Computed values

* Na6CSe (space group P-6m2): DFT (PBEsol) E_f 0.15 eV atom⁻¹
* Ag2Ru (space group Fm-3m): DFT (PBEsol) E_f 1.16 eV atom⁻¹
* Ga3InO6 (space group Cm): DFT (PBEsol) (remark: doubtful: it includes the strain energy of another functional's geometry) E_f -1.75 eV atom⁻¹
* rock-salt MgS (space group Fm-3m): DFT (PBE) E_f -1.43 eV atom⁻¹ [measured: formation enthalpy -345 kJ/mol (298 K, thermochemical tables)]
* Ga4TeSe2S (space group P3m1), P3m1 order with 12% unlike pairs: SevenNet-0+D3(BJ) (machine-learned potential) E_f -0.52 eV atom⁻¹
* 4H-ZnS (space group P63mc), started as P63mc (form 1): SevenNet-l3i5+D3(BJ) (machine-learned potential) E_f -0.88 eV atom⁻¹ [measured: ZnS (F-43m): formation enthalpy -205.98 kJ/mol, or -1.0674 eV/atom (298 K, more stable of two crystalline forms)]
* ZrTiVSi3 (space group Amm2): DFT (PBEsol) E_f -0.63 eV atom⁻¹
* AgMn3N (space group P-4m2): DFT (PBE) (remark: doubtful) E_f -0.08 eV atom⁻¹